Simulation summary

Li4H8O4I3Cl (space group Pm, no. 6) was studied in PBEsol, where its electron effective mass m* equals 0.34 mₑ. Within PBE, α-MoB is found to have a length of lattice vector a of 3.127 angstrom, a c-axis lattice parameter of 17.02 angstrom, a ρ of 8.521 g/cc, an average nearest-neighbor distance ⟨d_NN⟩ of 2.097 angstrom and a minimum nearest-neighbour distance of 1.871 angstrom. In experiments on it, a = 3.11 Å (MoB type) and the density is 8.65 g/cm³ (α). Within PET-OMat-S (machine-learned potential), ThPdSn (space group F-43m, no. 216) is found to have a V/N of 26.2 Å3/atom. Ir-site Pb (PbIr) in LaIrGe (space group I41md, no. 109) (1 in 10) was studied in r²SCAN, where its length of lattice vector a equals 4.359 angstrom, its c-axis lattice parameter equals 14.63 angstrom, its average of the 3 shortest interatomic distances from the doping site equals 2.710 angstrom and its per-atom volume change ΔV/V_0 equals 2.036 %. Sn-site Bi (BiSn) (site 3 of 4) in ordered Sn0.5Ge0.5 (space group P3m1, no. 156) (25% Bi) was studied in r²SCAN, where its electronic density of states near the Fermi level (within about 0.4 eV) equals 0.321 states/eV per atom. The (110) surface of B2 TiZn (space group Pm-3m) (10.9 Å film) was studied in PBE, where its theoretical electronic band gap equals 0.00 eV. Within PBE, Nb4AsP3 (space group C2) is found to have an electronic density of states near the Fermi level (within about 0.4 eV) of 0.277 states/eV per atom and an excess enthalpy over a mechanical mixture of I41md NbP and I41md NbAs of 11.23 meV per atom. ZrTiSe4 (space group P2/m) was studied in LDA, where its V/N equals 21.9 Å3/atom. Measurements on it find a volume of 23.13 Å³/atom (diffraction). The (1 0 0) face of CoAuAs2S2 (space group P21, no. 4) (17.6 Å film) was studied in PBEsol, where its electronic density of states near the Fermi level (within about 0.2 eV) equals 0.532 states/eV per atom. Within MACE-MPA-0 (machine-learned potential), Li2TiO3 (space group Immm, no. 71) is found to have a formation energy per atom of -2.75 eV per atom. Experiment gives Li2TiO3 (C2/c) a formation enthalpy of -2.886 eV/atom (298.15 K, National Bureau of Standards selected value). A neutral N vacancy in Hf3CN2 (space group P-3m1) (24-atom cell, from the pure elements) was studied in PBEsol (remark: doubtful), where its E_f equals 3.70 eV. TaMo3Ge4Si4 (space group I4mm, no. 107) was studied in PBE, where its electronic density of states near the Fermi level (within about 0.4 eV) equals 0.288 states/eV per atom. Ti3SnO8 (space group P3m1) was studied in PBEsol, where its average electronic part of the relative permittivity equals 2.873. Within PBE, Fe substituting for Ir in IrCoSi4 (space group R-3m) (1 in 4) is found to have an electronic density of states near the Fermi level (within about 0.4 eV) of 0.380 states/eV per atom. Br substituting for S (site 1 of 4) in TaMo3S8 (space group Pmm2) (1 in 16) was studied in rSCAN (remark: doubtful: it includes the strain energy of another functional's geometry), where its ΔE_sub equals -0.05 eV. Within RPBE, the (1 0 0) face of InBi (space group P4/nmm, no. 129) (14.7 Å film) is found to have a surface energy σ of 0.32 J/m^2. Within HSE06@PBE, InAlPAs (space group P3m1) is found to have a theoretical direct band gap of 1.587 eV. Neutral interstitial O (O_i) in α-Ta (32-atom cell) was studied in optB86b-vdW, where its electronic density of states near the Fermi level (within about 0.4 eV) equals 1.142 states/eV per atom. Within LDA, a two-dimensional structure of SnSSe is found to have an ionization potential of 6.40 eV. Within r2SCAN+D3(BJ), MoSe2 (space group P21/m, no. 11) is found to have a V/N of 20.9 Å3/atom. Within PBE+D3, the (0001) face of GaP (space group R-3m, no. 166) (6.4 Å film) is found to have an EA of 3.18 eV. Experimentally, GaP (cubic, F-43m) has an electron affinity of 4 eV. Within PBE, the (1 0 0) face of Co2ZrSi2 (space group I4/mmm, no. 139) (5.6 Å film) (remark: doubtful: it includes the strain energy of another functional's geometry) is found to have a surface energy σ of 2.58 J/m^2. Within revPBE+D3(BJ), a sheet of vulcanite (CuTe) (space group Pmmn) (2 layers) is found to have an electronic density of states near the Fermi level (within about 0.2 eV) of 0.353 states/eV per atom. Within r²SCAN, O-site N (NO) (next to 1 Ga and 3 In) in GaZnInO4 (space group R3m, no. 160) (1 in 16) is found to have a theoretical width of the largest electronic gap close to E_F of 1.397 eV and a theoretical ε(lowest unoccupied) − ε(highest occupied) of 0.000 eV. When undoped GaZnInO4 (R-3m) is measured, the band gap is 3.27 eV (powder, optical gap).